Computed values

- zincblende cadmium(II) telluride, (110) slab, 11.5 Å film: revPBE+D3 E_vac − E_VBM 5.13 eV; vs measured: ionisation energy = 5.78 eV ((110) face)
- SnGeSeTe (P21/m), sheet, 2 layers: rev-vdW-DF2 E_vac − E_VBM 4.82 eV
- orthorhombic stannous selenide (Pnma), 2D sheet, 2 layers: WC E_vac − E_VBM 4.40 eV; vs measured: SnSe (orthorhombic (GeS-type, Pnma)): ionisation energy = 4.92 eV ((100) face, XPS secondary cut-off)
- rutile magnesium difluoride, (001) slab, 6.0 Å film: r2SCAN E_vac − E_VBM 8.69 eV
- wurtzite AlP (P63mc), (10-10) surface, 13.4 Å film: AM05 E_vac − E_VBM 5.53 eV
- Ga2AsSb (P3m1), (11-20) surface, 6.3 Å film: vdW-DF2 E_vac − E_VBM 5.07 eV
- WMoS₃Se, 2D sheet: r2SCAN (remark: doubtful) E_vac − E_VBM 6.05 eV
- CdCl2 (Pnnm), (001) surface, 7.8 Å film: r2SCAN E_vac − E_VBM 8.09 eV